DFT results

vdW-DF predicts that Ir3Zn(100) surface (space group #139) (5.7 Å thick) has a DOS within ~0.2 eV of EF of 1.080 states/eV per atom.
MACE-MPA-0 (machine-learned potential) predicts that InGaAs2 (space group P4/mmm) has a θD^el of 256.9 K.
r2SCAN predicts that a substitutional Sc impurity at the vanadium site (12-fold site) in V3B2 (space group #127) (1 out of 18) has a DOS within ~0.4 eV of EF of 0.447 states/eV per atom.
r2SCAN gives a substitutional Ta impurity at the In site in wurtzite indium arsenide (space group #186) (4.17% Ta doping) (remark: doubtful: the moment doesn't fit the electron count, so bands are partly filled on this k-mesh) a calculated widest gap in the density of states around EF of 0.382 eV and a calculated electronic gap between occupied and empty levels of 0.000 eV. In the lab, InAs (wurtzite, P63mc) shows a band gap of 0.44 eV (nanostructure, 300 K, polarized photocurrent spectroscopy).
MS0 gives a substitutional Ga impurity at the Ta site in tantalum diboride (TaB2) (space group #164) (1 out of 18) a DOS within ~0.4 eV of EF of 0.312 states/eV per atom.
PBEsol predicts that V2RuIrRh8 (space group #12) has a DOS within ~0.4 eV of EF of 0.923 states/eV per atom, a modulus of rigidity (Hill average) of 173.2 GPa, a modulus of elasticity (Hill average) of 434.7 GPa, a highest zone-center phonon frequency of the computed cell of 273.6 cm^-1, a mixing energy relative to VIrRh4 and VRuRh4 in the Cmmm structure of -0.893 meV per atom and a Poisson's ratio (Hill) of 0.255.
PET-MAD-S 1.6 (machine-learned potential) gives Hf2AlC MAX phase (space group P63/mmc) an atomic volume of 16.3 Å³/atom.
EAM (force field) gives Co2PtNi3(0001) surface (space group #166) (12.4 Å thick) a surface formation energy of 2.32 J/m².
OFR2 gives a neutral Sc-on-Y antisite (site 4 of 4) in Y6ScAlN8 (space group P2/m) (32-atom cell, from the pure elements) (remark: doubtful: it includes the strain energy of another functional's geometry) an E_form of -0.04 eV.
revTPSS gives As substituting for B in BN (space group F-43m) (1 in 27) (remark: doubtful: it includes the strain energy of another functional's geometry) a substitutional energy of 12.72 eV.
PBEsol predicts that FeRh2Pt (space group #119) has a magnetic moment per atom of 0.85 μB/atom.
HSE06 predicts that Ag substituting for Pd in TiPdSi (space group Pnma) (1 in 8) (remark: doubtful: it includes the strain energy of another functional's geometry) has a substitutional energy of 2.20 eV.
r2SCAN+rVV10 gives CsAgBr2(100) surface (space group #129) (10.4 Å thick) an electron affinity χ of 2.91 eV.
r2SCAN+SOC predicts that HfAuIn (space group #139) has a DOS within ~0.2 eV of EF of 0.255 states/eV per atom.
HSE06 gives a substitutional Bi impurity at the Te site (next to 3 Ir) in RhIr2Te6 (space group #12) (2.78% Bi doping) a DOS within ~0.4 eV of EF of 0.194 states/eV per atom.
HSE06 predicts that the (100) surface of La5NS4 (space group I4/mmm) (8.1 Å film) (remark: doubtful: it includes the strain energy of another functional's geometry) has a surface formation energy of 0.88 J/m².